Compound  Space group  Theory  Remark  Magnetic moment [μB/atom]  experiment
pyrite FeS2  Pa-3  rVV10  -  0.00  -
spinel LiTi$_2$O$_4$  -  revPBE+D3  -  0.00  -
monoclinic KEuPSe$_4$  P2$_1$/m, #11  r2SCANh  -  1.00  -
EuAuSb  P63/mmc  r2SCAN  -  2.33  saturation moment per atom = 2.273 μB (single crystal, in a saturating field, in the basal plane, Isothermal magnetization at 2 K)
Cu3Au-type HfRh$_3$  -  optB88-vdW  -  0.00  -
hexagonal yttrium manganate  P6$_3$cm, #185  LAK  -  0.27  YMnO3 (hexagonal, P63cm): saturation moment per atom = 0.04 μB (in a saturating field, average per Mn over oxygen-deficient strained film on Al2O3 with coexisting ferromagnetic and antiferromagnetic regions, SQUID magnetometry)
Ba2NiWO6  Fm-3m  PBE+U  in its own antiferromagnetic order  0.00  -
AuCu3-type TmPt$_3$  -  RPBE  4f moments left out  0.00  -
Ti5Si3  P63/mcm  PBE0  -  0.00  -
orthorhombic BaFe$_2$Se$_3$  Pnma, #62  RPBE  in its own antiferromagnetic order  0.00  -
EuBiW2O9  Pnma  PBE+D3  -  0.46  -
α-manganese monoarsenide  -  r2SCAN+D3  -  1.80  saturation moment per atom = 1.7 μB (NiAs type)
CeS  Fm-3m  PBE+D3  -  0.00  -
hexagonal Sc$_5$Sn$_3$  P6$_3$/mcm, #193  BLYP  -  0.00  -
triclinic La$_4$Cu$_6$MnS$_{10}$  P$\bar{1}$, #2  rVV10  -  0.24  -
rock salt gadolinium(III) nitride  -  RPBE  -  3.50  saturation moment per atom = 3.3 μB (0 K)
HoFeO3  Pnma  r2SCAN0  in its own antiferromagnetic order; 4f moments left out  0.00  saturation moment per atom = 0.0082 μB (orthoferrite, in a saturating field, weak ferromagnetic moment of canted antiferromagnet)
Heusler Ni$_2$VSn  -  optB88-vdW  in its own antiferromagnetic order  0.00  -
half-Heusler TiCoSn  -  PBE0  -  0.33  saturation moment per atom = 0.119 μB (C1_b half-Heusler)
hexagonal Pt$_2$B  P6$_3$/mmc, #194  MS2  -  0.00  -
C14 TiCr2  P63/mmc  r2SCAN0  -  0.77  -
rhombohedral LuFe$_2$O$_4$  R$\bar{3}$m, #166  r2SCAN  in its own antiferromagnetic order  0.00  saturation moment per atom = 0.4143 μB (charge-ordered layered rhombohedral-derived, magnetisation)
tetragonal dicobalt boride  I4/mcm, #140  HSE06  in its own antiferromagnetic order  0.00  saturation moment per atom = 0.507 μB (Al2Cu type, bulk magnetic measurements)
Nb3Ir  Pm-3n  B3LYP  -  0.00  -